At the G0W0 with spin-orbit coupling level, yavapaiite-type BaGe(PO$_{4}$)$_{2}$ shows a theoretical bandgap of 8.02 eV.

According to DFT-HSE06, Ag2CdSiSe4 (I-42m) has a theoretical bandgap of 1.40 eV.

At the DD-r²SCANH with spin-orbit coupling level, Ca3ZnTe4 (P-43m) shows a theoretical bandgap of 3.09 eV.

At the DFT-HSE06 level, Ba$_{4}$TiSn$_{3}$O$_{12}$ (P4/mmm) shows a theoretical bandgap of 2.82 eV.

According to DFT-HSE06, Sr$_{3}$Fe$_{2}$O$_{5}$ (Immm) has a theoretical bandgap of 2.15 eV.

At the r²SCANh level, BaMg$_{3}$TiN$_{4}$ (Cm) shows a theoretical bandgap of 3.34 eV.

At the DFT-HSE06 level, HgAsO3 (P-31m) shows a theoretical bandgap of 2.58 eV.

At the r²SCAN+rVV10 level, tavorite-type V(PO$_{4}$)F shows a theoretical bandgap of 0.77 eV.

At the DFT-PBEsol level, SiTeS (P2$_{1}$/c) shows a theoretical bandgap of 1.78 eV.

At the G0W0 with spin-orbit coupling level, Mg3WN4 (Pmn21) shows a theoretical bandgap of 5.18 eV.

According to DFT-HSE06, Cr$_{6}$O$_{11}$ (P$\bar{1}$) has a theoretical bandgap of 0.20 eV.

Experiment gives Sn(SCN)2 (P-1) an optical gap of 3.37 eV (powder, diffuse reflectance). According to DFT-HSE06, Sn(SCN)$_{2}$ (P$\bar{1}$) has a theoretical bandgap of 3.16 eV.

At the DFT-HSE06 level, Sm$_{2}$PbTe (I4$_{1}$/amd) (remark: 4f levels left out) shows a theoretical bandgap of 0.00 eV.

At the DFT-HSE06 level, Pb$_{3}$O$_{2}$Se (Cmcm) shows a theoretical bandgap of 1.53 eV.

At the DFT-r2SCAN level, Co$_{2}$FeSe$_{4}$ (C2/m) shows a theoretical bandgap of 0.00 eV.

When S (native sulfur, Fddd) is measured, the band gap is 2.6 eV (approximate). According to DFT-HSE06, S (P3$_{2}$21) has a theoretical bandgap of 2.85 eV.

At the DFT-HSE06 level, Y$_{2}$Ge$_{2}$O$_{7}$ (P2$_{1}$/c) shows a theoretical bandgap of 5.74 eV.

At the DFT-HSE06 level, KScGe$_{2}$O$_{6}$ (C2/c) shows a theoretical bandgap of 5.62 eV.

At the optB88-vdW level, BiAsTeSe$_{2}$ (R3m) shows a theoretical bandgap of 0.15 eV.

Experimentally, Cd2ZnSe3 (alloy, P63mc) has a band gap of 1.99 eV (295 K, photoluminescence). According to DFT-HSE06, Cd2ZnSe3 (Cc) has a theoretical bandgap of 1.69 eV.

At the DFT-r2SCAN level, Na7Ti13O26 (P-1) shows a theoretical bandgap of 0.07 eV.

Experiment gives AuZn3 (Pm-3n) a band gap of 0 eV (primitive cubic, a metal, no gap). At the DFT-r2SCAN level, AuZn3 (Pm-3n) shows a theoretical bandgap of 0.00 eV.

When Mg0.5Zn0.5O (alloy) is measured, the band gap is 4.5 eV (film). At the DFT-r2SCAN level, MgZnO$_{2}$ (Pna2$_{1}$) shows a theoretical bandgap of 2.72 eV.

According to DFT-HSE06, BaSn$_{2}$S$_{3}$ (P2$_{1}$/m) has a theoretical bandgap of 1.85 eV.

According to DFT-HSE06, AgMg2InS4 (Cm) has a theoretical bandgap of 1.73 eV.

According to DFT-HSE06, La$_{2}$ZrO$_{5}$ (Pnma) has a theoretical bandgap of 5.55 eV.

According to DFT-HSE06, BaMg$_{2}$P$_{2}$ (P$\bar{3}$m1) has a theoretical bandgap of 1.79 eV.

At the DFT-r2SCAN level, Fe$_{3}$Ir (P4/mmm) shows a theoretical bandgap of 0.00 eV.

At the DFT-HSE06 level, RbBS$_{2}$ (R$\bar{3}$c) shows a theoretical bandgap of 3.83 eV.

According to DFT-HSE06, NaGaH$_{4}$ (Cmcm) has a theoretical bandgap of 5.93 eV.

According to DFT-r2SCAN, Zr$_{2}$CoNi (Fm$\bar{3}$m) has a theoretical bandgap of 0.00 eV.

According to G0W0 with spin-orbit coupling, In$_{2}$TiO$_{5}$ (Pnma) has a theoretical bandgap of 3.80 eV.